Computed values

When Ti substituting for Hf in HfZrZn4 (F-43m) (1 in 4) is calculated with HSE, the substitutional energy is -1.5 eV.
We ran r²SCAN on a (10-10)-oriented surface of hexagonal CrNbSi (P-62m) (11.4 Å thick film) and found that its magnetic moment is 0.3 Bohr magnetons per atom.
When Ir2PtNiAl4 (P4mm) is calculated with r2SCAN+rVV10, the formation energy is -0.9 eV/atom.
We ran rVV10 on monoclinic Sn2ZrS4Se2 (C2/m) and found that its lowest ω_opt(Γ) (< 0 if imaginary) is 37.35 cm^-1.
Measurements on undoped Mg3N2 (Ia-3) find a band gap of 2.8 eV. When a neutral nitrogen vacancy defect (site 2 of 3) in anti-B-sesquioxide-type Mg3N2 (C2/m) (45-site supercell) is calculated with HSE (remark: doubtful: a hybrid seldom loses a moment, so this one has probably kept a false state from its start), the calculated largest spacing between adjacent energy levels near the Fermi level is 1.834 eV, the calculated HOMO-LUMO gap is 0.000 eV, the net magnetic moment of the simulation cell (spin only) is 0.000 μB and the highest spin magnetic moment among all atomic sites is 0.000 μB.
When trigonal Ga2Fe6B (P31m) is calculated with r²SCAN, the density of states within about 0.4 eV of the Fermi energy is 0.490 states/eV per atom, the spin polarisation in the vicinity of the Fermi level is -58.62 % and the highest spin magnetic moment among all atomic sites is 2.760 μB.
When trigonal Ga2InTi9N3 (P-3m1) is calculated with SevenNet-0 (machine-learned potential) (remark: doubtful: the cell and its end members may not have kept one structure), the mixing enthalpy with respect to Pm-3m Ti3InN and Pm-3m Ti3GaN is 5.632 meV/atom.
We ran GGA-PBEsol on the (100) surface of BaSr3Sb2O (I4mm) (5.0 Å film) and found that its electron affinity (EA) is 1.6 eV.
We ran DFT-LDA on a (010)-oriented surface of orthorhombic ordered In0.5Ga0.5As (Pmc2_1) (7.2 Å thick film) and found that its IP is 5.1 eV.
We ran WC on a (101)-oriented surface of tetragonal Zn2Cu4Ca (I4/mmm) (3.9 Å thick film) (remark: doubtful: it includes the strain energy of another functional's geometry) and found that its surface energy σ is 1.8 J/m^2.
We ran GGA-PBEsol on rhombohedral RhNi2PdO6 (R3) (remark: doubtful: the cell isn't fully relaxed) and found that its density of states within about 0.4 eV of the Fermi energy is 0.476 states/eV per atom, its spin polarisation in the vicinity of the Fermi level is 30.49 % and its highest spin magnetic moment among all atomic sites is 1.075 μB.
When a neutral hafnium vacancy defect in tetragonal Rh2HfY2 (P4/mbm) (relative to the pure elements, supercell of 30 atoms) is calculated with MS2 (remark: doubtful: it includes the strain energy of another functional's geometry), the formation energy E_f is 1.9 eV.